According to PET-OMat-S (machine-learned potential), Al2Ga3N6Sc (P3m1) has an isotropic shear modulus μ (Hill approximation) of 92.09 GPa, a polycrystalline Young's modulus (Hill) of 233.3 GPa, an elastic stiffness constant C11 of 310.6 GPa, an elastic stiffness constant C12 of 105.0 GPa, an elastic stiffness constant C13 of 87.51 GPa and an elastic stiffness constant C33 of 320.2 GPa.

According to HSE06@PBE, a neutral Sn vacancy in a sheet of BaSnF4 (24-atom cell) has an EA of 3.71 eV.

At the DFT-r2SCAN level, Fe_{Co} in CoNi3Si4 (Pm) (under +2% of biaxial strain in the (100) plane (on the ordered crystal's own axes), 1 in 4) shows a D(E) averaged from about 0.4 eV below to about 0.4 eV above EF of 0.291 states/eV per atom.

According to DFT-PBE, the (100) surface of OsS2 (Pnnm) (13.5 Å film) (remark: doubtful: it includes the strain energy of another functional's geometry) has a surface energy σ of 2.07 J m-2.

According to PET-OMat-S (machine-learned potential), In_{Sn} in C2Ge2Si3Sn (P3m1) (1 in 4) has a ΔE_sub of 0.00 eV.

At the DFT-PBE level, Ca3Cl2Cu2O4 (101) (I4/mmm) (3.8 Å film) shows an E_vac − EF of 5.27 eV.

At the DFT-PBEsol level, Al4Ni (110) (I4/m) (4.3 Å film) shows an E_vac − EF of 4.52 eV.

At the r2SCAN+SOC level, neutral vanadium on the tantalum site (14-fold site) in Ta3V (P2/m) (under -0.8% of biaxial strain in the (001) plane ({211} on the underlying cubic axes), 32-atom cell) shows a D(E) averaged from about 0.4 eV below to about 0.4 eV above EF of 1.345 states/eV per atom.

At the DFT (LDA) level, NbO4Y (P2/c) (remark: doubtful: it includes the strain energy of another functional's geometry) shows an E_form of -3.55 eV/atom.

At the optB86b-vdW level, Sn3Y (Pm-3m) shows an E_form of -0.51 eV/atom. Experiment gives Sn3Y (Pm-3m) a formation enthalpy of -209.2 kJ/mol (calorimetry).

According to DFT-PBE, ordered MgS0.5Se0.5 (11-20) (P3m1) (6.2 Å film) has a mean distance to the closest neighbouring atom of 2.451 angstrom, a slab thickness between the outermost nuclei of 4.568 angstrom and a smallest interatomic separation of 2.374 angstrom.

At the vdW-DF-C09 level, zinc blende BP (110) (F-43m) (11.3 Å film) shows a calculated E_gap of 0.26 eV. Experimentally, bulk BP (adamantine, F-43m) has a band gap of 2.0 eV (300 K).

At the PET-OMat-S (machine-learned potential) level, Te (P4/mmm) shows a V/N of 32.9 Å³/atom. As measured, Te (P3121) has a volume of 33.99 Å³/atom (diffraction).

At the DFT (LDA) level, a neutral P vacancy (site 1 of 5) in In4GaP5 (Cm) (30-atom cell, from the pure elements) (remark: doubtful: it includes the strain energy of another functional's geometry) shows an energy of formation of 2.38 eV.

According to PBE+D3(BJ), a freestanding sheet of PtS4Sn (P2/m) (2 layers) has a cleavage energy Ecl of 0.44 J m-2.

According to DFT-r2SCAN, V_{Zn} (q = 0) in InO4ScZn (R3m) (28-atom cell) has a largest single-site spin moment (m_max) of 0.522 μB.

According to RPBE, a sheet of NbSSe (remark: doubtful) has an E_vac − EF of 5.24 eV.

According to DFT-PBEsol, the (001) surface of ScInN2 (I41/amd) (9.1 Å film) has an EA of 3.62 eV.

At the DFT-r2SCAN level, P_{C} in C3N6Na5 (Im-3m) (1 in 6) (remark: doubtful) shows a D(E) averaged from about 0.4 eV below to about 0.4 eV above EF of 0.211 states/eV per atom.

According to DFT (LDA), the (100) surface of alpha-cristobalite SiO2 (P41212) (7.4 Å film) has a mean distance to the closest neighbouring atom of 1.617 angstrom, a slab thickness between the outermost nuclei of 4.542 angstrom and a smallest interatomic separation of 1.611 angstrom.

At the rev-vdW-DF2 level, Mo4Ta (110) (I4/m) (5.0 Å film) shows an E_vac − EF of 4.08 eV.

According to DFT-PBEsol, the (001) surface of cubic Na3SbSe4 (I-43m) (18.5 Å film) has a calculated E_gap of 1.03 eV.

According to HSE06@PBE, Cl6Cs2Hf (111) (Fm-3m) (17.8 Å film) has a calculated smallest direct gap of 5.822 eV. Measurements on bulk Cl6Cs2Hf (Fm-3m) find an optical gap of 5.6 eV (powder, photoluminescence excitation maximum of the intrinsic 375 nm emission).

According to SevenNet-0 (machine-learned potential), ordered Ta0.25Nb0.75N (11-20) (P-6m2) (7.4 Å film) has a surface energy σ of 1.54 J m-2.

According to RPBE, ferroelectric LiO3Ta (11-20) (R3c) (5.1 Å film) has an ionization potential (IP) of 6.04 eV.

At the rev-vdW-DF2 level, HfSSe3Ta (Cm) (remark: doubtful: it includes the strain energy of another functional's geometry) shows an E_form of -1.18 eV/atom.

According to PBE+D3(BJ), a freestanding sheet of MoSeTe (R3m) (4 layers) (remark: doubtful) has an ionization potential (IP) of 3.42 eV.

At the MACE-MPA-0 (machine-learned potential) level, C4NbTi3 (Pm-3m) shows a V/N of 10.5 Å³/atom.

At the BLYP level, a neutral Zn vacancy in Zn2GaAl3O8 (R-3m) (28-atom cell) shows a total magnetization of the cell of 2 μB and a largest single-site spin moment (m_max) of 0.459 μB.

According to HSE06@PBE, Ga_{Al} (next to 1 As and 3 P) in Al3AsP2 (C222) (1 in 12) has a calculated largest gap near EF of 2.025 eV and a calculated ε(lowest unoccupied) − ε(highest occupied) of 2.025 eV.

At the DFT-PBE level, ordered Rb3P0.5As0.5 (11-20) (P-6m2) (6.1 Å film) (remark: doubtful: the gap is so narrow that the bands may be crossed or inverted) shows a calculated E_gap of 0.04 eV.

At the SevenNet-l3i5 (machine-learned potential) level, CCrS (Pmn21) (remark: doubtful: it relaxed to a cell whose proportions differ from the given one's by over 8%; without LO-TO splitting) shows an ω_max(Γ) of 844 1/cm.